When a zinc-on-silicon substitution (Zn_Si) in BaCuAlSi2 (I-4m2) (substitution level 1/10) is calculated with GGA-PBEsol, the density of states within about 0.4 eV of the Fermi level is 0.239 states/eV per atom.
When the (11-20) surface of Cu3Al4 (R-3m) (5.6 Å film) is calculated with r²SCAN, the mean distance to the nearest neighbour is 2.458 Å, the distance between the film's outermost nuclei is 4.231 Å and the shortest distance between two atoms is 2.411 Å.
When P substituting for O (2-fold site) in MgVO3 (Cmcm) (1 in 18) is calculated with PBEsol+DMFT, the largest lasting moment of a d shell in the paramagnet is 1.017 μB and the largest instantaneous moment of a d shell is 1.592 μB.
When a neutral C vacancy in TiVInC (P63mc) (32-atom cell, from the pure elements) is calculated with SevenNet-0 (machine-learned potential), the formation energy is 2.40 eV.
When the (100) surface of PuOF (P4/nmm) (5.9 Å film) is calculated with GGA-PBEsol, the mean distance to the nearest neighbour is 2.309 Å, the distance between the film's outermost nuclei is 3.770 Å and the shortest distance between two atoms is 2.194 Å.
We ran rVV10 on Cu2TiTe3 (P21/m) and found that its formation energy is -0.34 eV/atom.
We ran r²SCAN on a film with its surfaces parallel to the (101) planes of RbIF (thickness: approx. 8 Å, indexing: ordered cell, substitution: Cs for outermost Rb) and found that its electron affinity is 2.15 eV.
When the BaAlSiF (1 0 0) surface (P4/nmm) (4.2-Å-thick slab) is calculated with r²SCAN, the electron affinity is 3.06 eV.
We ran DFT-LDA on a zinc-on-gallium substitution (Zn_Ga) in Ga2Te5 (I4/m) (doped with 6.25% zinc) and found that its calculated widest gap near the Fermi level is 0.689 eV and its calculated gap between filled and empty levels is 0.000 eV. In experiments on Ga2Te5 (I4/m), the smallest direct gap is 1.36 eV (film, optical absorption corrected for scattering).
When Mg2PdAu6 (C2/m) is calculated with HSE (remark: doubtful: it includes the strain energy of another functional's geometry), the formation energy is -0.42 eV/atom.
We ran GGA-PBEsol on the HfZrCN (1 0 0) surface (I-4m2) (6.9-Å-thick slab) and found that its surface energy is 1.75 J/m2.
We ran r2SCAN+SOC on an aluminum-on-platinum substitution (Al_Pt) in MoPtNi2 (Pnma) (substitution level 1/8) and found that its density of states within about 0.4 eV of the Fermi level is 0.750 states/eV per atom.